We ran SCAN on fluorite TiO2 (Fm-3m) and found that its V/N is 9 Å³ per atom. Experiment gives TiO2 (P42/mnm) a volume of 10.41 Å³/atom (diffraction).
When CrNb2CN2 (Immm) (+2.4% biaxial strain in the (001) plane) is calculated with PET-OMat-S (machine-learned potential), the V/N is 11 Å³ per atom.
We ran SevenNet-l3i5 (machine-learned potential) on HfSiO₄ (F-43m, no. 216) and found that its V/N is 23 Å³ per atom. In experiments on HfSiO4 (I41/amd), the volume is 10.73 Å³/atom (diffraction).
We ran PBE+D3(BJ) on B1 LuTe and found that its V/N is 27 Å³ per atom. Experimentally, it has a volume of 26.48 Å³/atom (diffraction).
We ran Stillinger-Weber (force field) on Cd₂ZnS₃ (I-4m2, no. 119) ([100] axis strained uniaxially by +3%) and found that its V/N is 23 Å³ per atom.
When NaSb (P4/mmm, no. 123) (biaxial ε_∥ = +1%, (001) plane) is calculated with DFT-PBEsol, the V/N is 26 Å³ per atom. In experiments on unstrained NaSb (P21/c), the volume is 29.80 Å³/atom (diffraction).
We ran MACE-MPA-0 (machine-learned potential) on CuAu-I GaAlAs₂ ([100] axis strained uniaxially by +1.5%) and found that its V/N is 24 Å³ per atom.
When Zn2WGeO6 (R3) is calculated with SevenNet-l3i5 (machine-learned potential), the V/N is 13 Å³ per atom.
We ran MACE-MPA-0 (machine-learned potential) on LiLaZrTiO₆ (P2/m, no. 10) and found that its V/N is 13 Å³ per atom.
We ran DFT-r2SCAN on CuAu-ordered Ga₂PAs (P-4m2, no. 115) and found that its V/N is 21 Å³ per atom.
We ran DFT-PBE on InAlSb2 (P-4m2) and found that its V/N is 33 Å³ per atom.
We ran PET-MAD-S 1.6 (machine-learned potential) on TlHgCl₃ (Pm-3m, no. 221) and found that its V/N is 29 Å³ per atom.
We ran rigid-ion Morse (force field) on MgSnO₃ (R32, no. 155) and found that its V/N is 11 Å³ per atom.
We ran EAM (force field) on CoNiCu (P3m1, no. 156) (biaxial ε_∥ = +0.75%, (10-10) plane) and found that its V/N is 11 Å³ per atom.
We ran PBEsol+D3 on NaO (P-62m) and found that its V/N is 12 Å³ per atom. As measured, it has a volume of 12.40 Å³/atom (diffraction).
We ran SevenNet-l3i5 (machine-learned potential) on CoSbO₄ (I-4m2, no. 119) (biaxial ε_∥ = -0.8%, (100) plane) and found that its V/N is 12 Å³ per atom.